Calculated properties

Calculations on Ti₆Nb₂VZn₃ (space group Cmmm, #65) (+2.4% (001) biaxial strain) with SOGGA11 yield a volume of 17.3 Å³ per atom.

Calculations on RbCuCl₂ (space group C2/m, #12) with DFT (PBEsol) yield a volume of 39.6 Å³ per atom.

Calculations on Zr₂Ru₃PdSi₃ (space group Amm2, #38) with DFT (PBEsol) yield a volume of 14.9 Å³ per atom.

Calculations on Ag₂HgCl₂Br₂ (space group C2, #5) with GFN1-xTB (tight binding) (remark: doubtful: it relaxed to a cell whose proportions differ from the given one's by over 8%) yield a bulk modulus of 8 GPa.

Calculations on GaO (space group I4/mmm, #139) with WC yield a calculated band gap of 1.47 eV.

Calculations on SnPt₃S₈ (space group C2/m, #12) with rVV10 yield an energy of formation of -0.48 eV per atom.

With PET-OMat-S (machine-learned potential), we obtain for InGaAl₄P₂Sb₄ (space group Cm, #8) a volume of 27.7 Å³ per atom.

Calculations on Hg2Ge2Sb3As (space group C2) with DFT (r2SCAN) yield a density of 6.845 g/cm³, a mean distance to the nearest neighbour of 2.595 Å, a lattice constant a of 13.58 Å, a lattice constant b of 6.299 Å, a lattice constant c of 6.267 Å and a β of the conventional cell of 116.7 °.

With r2SCAN+rVV10, we obtain for VSi₂ (space group Cmcm, #63) a volume of 12.8 Å³ per atom. In the lab, VSi2 (P6422) shows a volume of 12.82 Å³/atom (diffraction).

With DFT (r2SCAN), we obtain for HfScCu (space group I4mm, #107) (at the lattice parameters of HfTiCu) a density of states within about 0.2 eV of the Fermi level of 1.224 states/eV per atom, a mean Fermi velocity of 2.350 10⁵ m/s, a Drude plasma energy (mean over directions) of 3.664 eV, a Drude plasma energy (in the basal plane) of 4.155 eV, a Drude plasma energy (along c) of 2.399 eV and a resistivity times mean free path, ρλ (mean over directions) of 10.16 10⁻¹⁶ Ω m².

Calculations on Zr₃N₄ (space group C2/m, #12) with DFT (PBEsol) (remark: doubtful: two programs disagree under PBEsol) yield a volume of 13.3 Å³ per atom. In the lab, Zr3N4 (I-43d) shows a volume of 10.94 Å³/atom (diffraction).

Calculations on Nb₃Au₂ (space group I4/mmm, #139) with BLYP yield a density of states within about 0.2 eV of the Fermi level of 0.754 states/eV per atom.